Calculations on CuRu3 (R-3m) with PBE yield a density of states N(E) averaged over approximately EF ± 0.2 eV of 0.889 states/eV per atom.
Calculations on w-BN (P63mc) (+0.5% biaxial strain in the (10-10) plane) with PET-OMat-S (machine-learned potential) yield a V/N of 6.0 A^3/atom. Experimentally, unstrained BN (F-43m) has a volume of 5.91 Å³/atom (diffraction).
With PET-OMAD-S+D3(BJ) (machine-learned potential), we obtain for In2TeSe (#187) a V/N of 30.2 A^3/atom.
Calculations on Cs6OCl4 (#167) (-1% biaxial strain in the (0001) plane) with PBE yield an E_strained − E_unstrained of 0.662 meV/atom and an avg. in-plane stress (+ = tension) of -0.218 GPa.
With PBE, we obtain for B1 InN (-1.6% uniaxial strain along [001]) a calculated electronic band gap of 0.00 eV. Experimentally, unstrained InN (P63mc) has a band gap of 0.69 eV.
Calculations on TiHfN2 (#123) (on the lattice of HfZrN2) with PBE yield a stiffness matrix element C13 of 82.78 GPa, a stiffness matrix element C33 of 348.2 GPa, a stiffness matrix element C44 of 125.2 GPa, a Poisson's ratio from the Hill-averaged bulk and shear moduli of 0.198, a polycrystalline P-wave velocity of 6.196 km s⁻¹ and a transverse acoustic velocity vT in polycrystalline form of 3.804 km s⁻¹.
Calculations on InGaN2 (P3m1) (+1.5% biaxial strain in the (0001) plane, other dimensions held) with HSE06@PBE yield a calculated electronic band gap of 1.37 eV. When In0.5Ga0.5N (alloy, wurtzite, P63mc) is measured, the band gap is 1.75 eV (film, 295 K, optical absorption).
With PBEsol, we obtain for Al4VNbSc2Sb4 (#21) an a-axis lattice constant of 9.114 Å, a b-axis length of 9.384 Å, a length of lattice vector c of 5.321 Å, a mass per unit volume of 6.048 g/cm³, an average distance from each atom to its closest neighbor of 2.776 Å and a shortest bond length from Al to its first coordination sphere of 2.772 Å.
Calculations on cubic SnSrO3 (at 4 GPa) with WC (remark: doubtful) yield an orientationally averaged effective hole mass (harmonic average) of 0.985 m_0.
Calculations on LaYPt4Si4 (P4mm) with r2SCAN (remark: doubtful: it includes the strain energy of another functional's geometry) yield a formation energy from the elements of -1.18 eV/atom.
With PBE+D3(BJ), we obtain for AlOCl (Pmmn) a lowest ω_opt(Γ) (< 0 if imaginary) of 121.7 cm-1, an average ε∞ of 3.066 and a static refractive index n(0) averaged over directions of 1.751.
With PET-MAD-S 1.6 (machine-learned potential), we obtain for Al2Ta5TiC4 (#156) a bulk modulus K of 166 GPa.
With PET-OMat-S (machine-learned potential), we obtain for Ti3NbSi2Ge2 (#47) a V/N of 15.8 A^3/atom.
With r2SCAN, we obtain for Ni3Pd2RuSi3 (#38) an a-axis lattice constant of 3.619 Å, a b-axis length of 10.03 Å, a length of lattice vector c of 6.101 Å, a mass per unit volume of 8.615 g/cm³ and an average distance from each atom to its closest neighbor of 2.325 Å.
Calculations on NbP (#109) (+1.5% biaxial strain in the (110) plane) with PBEsol yield an a-axis lattice constant of 3.332 Å, a length of lattice vector c of 11.47 Å, a mass per unit volume of 6.462 g/cm³, an average distance from each atom to its closest neighbor of 2.519 Å, a shortest bond length from P to its first coordination sphere of 2.519 Å and a longest P bond length in the first coordination shell of 2.564 Å. Experiment gives unstrained NbP (β, I41md) a density of 6.54 g/cm³ (X-ray). Experiment gives unstrained NbP (β, NbAs type, I41md) a = 3.334, c = 11.378 Å.
Calculations on hexagonal CdSe with PBE yield a V/N of 29.8 A^3/atom. In the lab, it shows a volume of 28.05 Å³/atom (diffraction).